Computed values

According to PBE, Tm [P6₃/mmc, no. 194] has a V/N of 34.2 Å³/atom. In experiments on it, the volume is 30.10 Å³/atom (diffraction). According to MACE-MPA-0 (machine-learned potential), In₃P₂Sb [Imm2, no. 44] has a V/N of 29.3 Å³/atom. At the PW91+U level, m-HfO₂ shows a hole conductivity effective mass (directional harmonic mean) of 2.422 m_e. At the Stillinger-Weber (force field) level, Zn₃HgS₂Se₂ [P3m1, no. 156] shows a lowest zone-center optical phonon frequency (negative if imaginary) of 47.94 cm⁻¹.